Computed values

crystal, space group, system, functional, remark, result, measured
WV3O8, Cmmm, "(001) biaxial strain, ε = +2%", LDA, -, magnetic moment per atom 0.39 μB/atom, -
Ca2RhO4, I4/mmm, -, MACE-MPA-0 (machine-learned potential), -, formation energy from the elements -2.08 eV per atom, -
FeCo4Pd, P6/mmm, -, EAM (force field), without LO-TO splitting, top zone-centre optical mode 294 cm-1, -
Zr3C2, P4/mbm, at the lattice parameters of Zr3B2, r²SCAN, -, nearest-neighbor distance averaged over all atoms 2.203 Å; average distance from the C site to its first coordination shell 1.606 Å, -
Zn8S6TeSe, Pm, -, r²SCAN, -, theoretical direct band gap 1.205 eV, -
MgGeO3, R32, -, PBEsol, -, conduction-band effective mass 0.30 mₑ, -
GeTiSe3, R-3, external pressure of 3 GPa, r2SCAN+D3(BJ), -, mean atomic volume 21.2 Å3/atom, -
MgZn6Te7, R3m, -, B1WC, -, theoretical direct band gap 2.119 eV, -
CoCu5, P2/m, -, r²SCAN, -, mean atomic volume 11.4 Å3/atom, -
Cd2Sn2ZnSe5, R3m, external pressure of 1.5 GPa, r²SCAN, -, mean atomic volume 23.2 Å3/atom, -
SrPtSbAs, P2_1/m, -, PBEsol, -, ρ_calc 8.258 g/cc; nearest-neighbor distance averaged over all atoms 2.722 Å, -
MnFe2PtNi2, C2/m, -, PET-OMat-S (machine-learned potential), -, bulk modulus K 116 GPa, -
Sc2PSb, P6_3/mmc, -, optB88-vdW, -, mean atomic volume 21.9 Å3/atom, -
TbPtP, F-43m, -, r²SCAN, without LO-TO splitting, top zone-centre optical mode 192 cm-1, -
Nb3Cr, Immm, -, HSE06, -, electronic density of states near the Fermi level (within about 0.2 eV) 0.736 states/eV per atom; mean Fermi speed 4.803 10⁵ m/s; total-energy difference E − E_C2/m 7.01 meV per atom, -
NiAgCuAl, Pmmm, "(001) plane strained biaxially by +3%, remaining dimensions unchanged", LAK, -, electronic density of states near the Fermi level (within about 0.2 eV) 0.438 states/eV per atom; mean Fermi speed 5.855 10⁵ m/s, -
AcCd2BiO6, R3, "(0001) biaxial strain, ε = -3.6%", MACE-MPA-0 (machine-learned potential), -, strain energy per atom 25.10 meV per atom; average of the two in-plane principal stresses (tension taken as positive) -7.150 GPa, -
Sr2HfPtO6, Fm-3m, -, PBEsol, -, theoretical direct band gap 1.981 eV, -
germanium disulphide, P4_2/nmc, -, HSE06+D3, -, conduction-band effective mass 0.26 mₑ, -
AcFeO6Br, P312, -, MGGAC, -, magnetic moment per atom 0.36 μB/atom, -
W3Mo2, Fmmm, +1.5% axial strain along [001] at fixed cross-section, r²SCAN, -, nearest-neighbor distance averaged over all atoms 2.747 Å; minimum first-shell coordination distance d_min of W 2.747 Å; maximum first-shell bond length around tungsten 2.766 Å, -
Ge2SSe, Pmn2_1, "(010) plane strained biaxially by +1.6%, remaining dimensions unchanged", MS2, -, hole effective mass (harmonic mean over directions) 2.299 mₑ, -
AZTS, Ama2, -, r²SCAN, doubtful: it includes the strain energy of another functional's geometry, formation energy from the elements -0.48 eV per atom, -
B2 TiRu, Pm-3m, -, AM05, -, mean atomic volume 14.1 Å3/atom, volume 14.47 Å³/atom (diffraction)